Calculated properties

We ran PBE on AgInSn (space group Cm) (-1% biaxial strain in the (010) plane) and found that its lattice constant a is 11.01 Å, its lattice constant b is 4.302 Å, its lattice constant c is 3.097 Å, its density is 8.002 g/cm³, its mean distance to the nearest neighbour is 3.091 Å and its shortest distance from Ag to its first shell of neighbours is 3.087 Å. When PdTeSe (space group C2/m) (-1.5% uniaxial strain along [010]) is calculated with PBE, the computed band gap is 0.00 eV. When t-HfO2 is calculated with GW (G0W0@LDA), the computed band gap is 6.45 eV. Experimentally, HfO2 (P21/c) has a band gap of 5.9 eV. We ran PBE on RuPtGeSi (space group P21) (+3% biaxial strain in the (010) plane) and found that its lattice constant a is 5.011 Å, its lattice constant b is 4.674 Å, its lattice constant c is 5.038 Å, its density is 11.17 g/cm³, its mean distance to the nearest neighbour is 2.503 Å and its longest distance from Ge to its first shell of neighbours is 3.226 Å. We ran Tersoff (force field) on monoclinic Ge2 Si3 (space group Cm) (external pressure of 3 GPa) and found that its volume is 20.4 Å³ per atom. When monoclinic Al3 As4 Ga3 P2 (space group Cm) is calculated with optB88-vdW, the computed smallest direct gap is 0.873 eV. When orthorhombic intermetallic NiCu3Al4 (space group Pmmm) (+1.2% uniaxial strain parallel to [100]) is calculated with PBE (remark: doubtful: the k-mesh, or the interpolation on it, may be too coarse), the density of states within about 0.2 eV of the Fermi level is 0.211 states/eV per atom. We ran PET-OMAD-S+D3(BJ) (machine-learned potential) on rhombohedral cadmium zinc selenide CdZnSe2 (space group R3m) (+1% equibiaxial strain in (0001)) (remark: without LO-TO splitting) and found that its highest zone-center phonon is 220 cm⁻¹. When B1 NaH is calculated with PBE, the density is 1.415 g/cm³, the mean distance to the nearest neighbour is 2.415 Å, the lattice constant a is 4.830 Å and the mean distance from the H site to its 6 nearest neighbours is 2.415 Å. Measurements on NaH (Fm-3m) find a density of 1.39 g/cm³ (relative density) and a = 4.89 Å (rock salt). When orthorhombic intermetallic Sm6CoNiSn (space group Immm) is calculated with PBE, the volume is 26.9 Å³ per atom. We ran PET-OMAD-S (machine-learned potential) on monoclinic gallium aluminum antimonide Ga3AlSb4 (space group Cm) (Cm-type order, 46% pairs of dissimilar atoms) and found that its formation energy is -0.12 eV per atom. We ran PBEsol on hexagonal As1 Br1 Ca1 Cd1 (space group P-6m2) (remark: without LO-TO splitting) and found that its highest zone-center phonon is 227 cm⁻¹.